When wulfenite (PbMoO4) (space group I41/a) is calculated with DFT-PBEsol, the stiffness matrix element C33 is 96.32 GPa, the stiffness matrix element C44 is 25.97 GPa, the highest Γ-point phonon frequency of the simulation cell is 860.3 cm⁻¹, the isotropic Poisson ratio (VRH) is 0.341, the polycrystalline P-wave velocity is 3.994 km/s and the polycrystalline shear wave velocity is 1.962 km/s. In the lab, PbMoO4 (I41/a) shows a C33 of 93.2 GPa (single crystal), a C44 of 26.7 GPa (single crystal), a Poisson's ratio of 0.35, a longitudinal speed of sound of 3630 m/s, or 3.63 km/s and a transverse speed of sound of 1.899 km/s (298 K, Hill average from single-crystal elastic constants, ultrasonic pulse).
When tetragonal GeO2 is calculated with DFT-PBEsol, the B0 is 229 GPa. When it is measured, the bulk modulus is 259 GPa (single crystal, ultrasonics).
We ran DFT-r2SCAN on Ta2NbN3 (space group R32, rhombohedral) (+3.6% isotropic strain within the (0001) plane) and found that its relative change in the (0001) interplanar spacing is -1.114 %.
When 2H-SiC is calculated with DFT-PBE (remark: doubtful: it includes the strain energy of another functional's geometry), the E − EZB is 2.77 meV/atom.
When ordered Ta0.5Nb0.5B (space group P4/mmm, tetragonal) (in the TaNbC2 lattice) is calculated with BLYP, the average DOS within approximately ±0.2 eV of the Fermi level is 0.189 states/eV per atom and the average vF is 5.786 10⁵ m/s.
When CdCl2-type CdBr2 (space group R-3m) is calculated with PBE+D3(BJ), the unit-cell edge length a is 4.001 angstrom, the c is 18.86 angstrom, the ρ_calc is 5.187 g cm⁻³, the avg. NN distance rNN is 2.798 angstrom, the minimum distance from Br to its nearest neighbors is 2.798 angstrom and the longest Br–X distance (X = first-shell neighbor) is 2.798 angstrom. When CdBr2 (R-3m) is measured, a = 3.95 Å and the density is 5192 kg/m³, or 5.192 g/cm³ (298 K).
We ran PBEsol on HSE06 bands + spin-orbit coupling on 2H-SnS2 (-1.6% isotropic strain within the (0001) plane) and found that its orientation-averaged electron mobility at room temperature is 73.79 cm² V⁻¹ s⁻¹, its average electron mobility in the strained plane at room temperature is 80.95 cm² V⁻¹ s⁻¹, its μe at room temperature (⊥ strained plane) is 59.48 cm² V⁻¹ s⁻¹, its Tr(μh)/3 at room temperature is 19.00 cm² V⁻¹ s⁻¹, its hole mobility at room temperature averaged over directions in the strained plane is 22.17 cm² V⁻¹ s⁻¹ and its μh (300 K, perpendicular to the strained plane) is 12.66 cm² V⁻¹ s⁻¹. Measurements on SnS2 (P-3m1) find an electron mobility of 46 cm²/(V s) (single crystal, 298 K, n-type, vapor transport, annealed 500 C in sulfur).
When B19 Mg0.5Cd0.5 is calculated with PET-OMAD-S (machine-learned potential), the cell volume per atom is 20.5 Å³ per atom. When it is measured, the volume is 21.31 Å³/atom (diffraction).
We ran WC on AlB2-type ScB2 (shear strain of +2.25% between the [11-20] and [1-100] directions) and found that its average DOS within approximately ±0.2 eV of the Fermi level is 0.307 states/eV per atom and its average vF is 6.022 10⁵ m/s.
When β-MoB2 (space group R-3m) (+0.5% biaxial strain in the (0001) plane) is calculated with DFT-r2SCAN, the cell volume per atom is 9.2 Å³ per atom. As measured, unstrained MoB2 (P6/mmm) has a volume of 8.14 Å³/atom (diffraction).
We ran DFT (LDA) on ordered Rb0.75Li0.25I (space group Pm-3m, cubic) and found that its reciprocal of the direction-averaged inverse hole effective mass is 0.915 m₀.
When fcc Pd (+2.25% isotropic strain within the (001) plane) is calculated with MEAM (force field), the E_strain is 5.828 meV/atom and the average in-plane normal stress (+ tensile, − compressive) is 2.650 GPa.
We ran DFT-PBEsol on w-InN (+4.5% isotropic strain within the (0001) plane) and found that its B0 is 102 GPa. Experimentally, InN (wurtzite, P63mc) has a bulk modulus of 125.5 GPa (fitted with unusually high pressure derivative 12.7, angle-dispersive X-ray diffraction).
When AlB2-type YB2 (space group P6/mmm, hexagonal) (-3.6% isotropic strain within the (0001) plane) is calculated with DFT-PBEsol, the basal-plane ρλ is 8.452 10⁻¹⁶ Ω m², the ρλ product along [001] is 13.69 10⁻¹⁶ Ω m², the E_strain is 39.34 meV/atom and the average in-plane normal stress (+ tensile, − compressive) is -15.07 GPa.
We ran DFT (LDA) on galena (PbS) (space group Fm-3m, cubic) (starting from the Pmmn structure) (remark: doubtful) and found that its Grüneisen constant γ at room temperature is 2.029. Experiment gives PbS (Fm-3m) a Grüneisen parameter of 2 (NaCl type).
When alpha-quartz SiO2 (+1% isotropic strain within the (0001) plane) is calculated with DFT-PBEsol (remark: doubtful), the lattice thermal conductivity (κxx + κyy + κzz)/3 at room temperature is 4.182 W/(m·K), the κL along the c axis at room temperature is 5.624 W/(m·K) and the isotropic average of the lattice thermal conductivity tensor at room temperature in the absence of isotopic disorder is 4.191 W/(m·K). In the lab, unstrained SiO2 (low-quartz, P3121) shows a thermal conductivity of 7.6 W/(m K) (298 K, average over crystal directions). In the lab, unstrained SiO2 (quartz, P3121) shows a thermal conductivity of 10 W/(m K) (single crystal, along c, 300 K).